Cu₃VS₃Te [R3m, #160] by optB88-vdW => calculated energy gap 0.8 eV
GaAl₇N₈ (gallium aluminum nitride) [Cmmm, #65], (001) biaxial strain, ε = +1% by MS-PBEl => calculated energy gap 3.7 eV
CrHfAs₂ (chromium hafnium arsenide) [P-3m1, #164] by WC => calculated energy gap 0.0 eV
PbBi₂ZrO₆ (lead bismuth zirconium oxide) [R3, #146] by AM05 => calculated energy gap 2.4 eV
TlHgRhI6 [P312] by revPBE0 => calculated energy gap 2.5 eV
Ga₃GeCN₃ [Pm, #6], under an applied pressure of 3 GPa by HSE12 => calculated energy gap 3.8 eV
CaCd₂Zn₂Te₅ (calcium cadmium zinc telluride) [R3m, #160], uniaxial strain ε = +0.75% along [0001] by RS-DDH => calculated energy gap 1.6 eV
TiTaGe₂ (titanium tantalum germanide) [Pmmm, #47] by HSE => calculated energy gap 0.0 eV
Ca₂SnSe₂S [Imm2, #44] by HSE => calculated energy gap 1.8 eV
Ag-Cu compound Ag₃Cu₂ [C2/m, #12] by r²SCAN+SOC => calculated energy gap 0.0 eV
zincblende BeS [F-43m, #216], uniaxial strain ε = +2% along [001] by LDA => calculated energy gap 2.8 eV [measured: unstrained BeS (F-43m): band gap = 5.5 eV]
Ta-Mo-W compound Ta₃MoW₄ [Cmmm, #65] by r²SCAN => calculated energy gap 0.0 eV
CdP2 [Pna21] by HSE => calculated energy gap 2.1 eV [measured: CdP2 (P43212): band gap = 2.02 eV (single crystal, 293 K)]
Cd₃ZnSe₃Te [Cm, #8], under an applied pressure of 1.5 GPa by r²SCAN0 => calculated energy gap 2.3 eV
Ti-Co-Al compound TiCo₂Al₂ [I4/mmm, #139], under an applied pressure of 6 GPa by HSE (remark: doubtful: it relaxed to a cell whose proportions differ from the given one's by over 8%) => calculated energy gap 0.0 eV
CsAgI2 [P4/nmm] by HSE => calculated energy gap 2.4 eV
GeBiTe2Se [C2], +1% biaxial strain in the (001) plane by DD-r²SCANH => calculated energy gap 0.8 eV
BaPtSb₂ (barium platinum antimonide) [P2/m, #10], constrained to the BaPtAs₂ lattice by HISS+SOC => calculated energy gap 0.0 eV
Ti-Pd compound Ti₃Pd₅ [P4/mmm, #123], (110) biaxial strain, ε = -1.6% by r²SCAN+D3(BJ)-ATM => calculated energy gap 0.0 eV
Pb2Ge3 [R-3m] by HISS => calculated energy gap 0.0 eV
Mg2Zn4S5Se [P3m1] by GW (G0W0@r²SCAN) => calculated energy gap 3.2 eV
Li2HfN2 [P-3m1] by HSE => calculated energy gap 3.0 eV
Rb₂TeBr₄I₂ [I4/m, #87] by SCAN => calculated energy gap 1.9 eV
Cu₂HgGeSTe₂Se [Cm, #8] by HSE (remark: doubtful) => calculated energy gap 0.5 eV